titanium platinum sulfide (TiPt₂S₆) (#148); PET-OMat-S+D3(BJ) (machine-learned potential); average volume per atom 18.4 Å³/atom
ordered GeS₀.₂Se₀.₄Te₀.₄ (#166), external pressure of 2 GPa; r2SCAN; theoretical energy band gap 0.00 eV
Ti₃Si₅Ge (#5); r2SCAN; shortest Si–X distance (X in the first shell) 2.538 Å; distance from Si to its farthest first-shell neighbor 2.801 Å
C16H6F4N2O2 (P21/c); PET-OMat-S+D3(BJ) (machine-learned potential); average volume per atom 10.5 Å³/atom; vs measured: volume 10.29 Å³/atom (100 K, diffraction)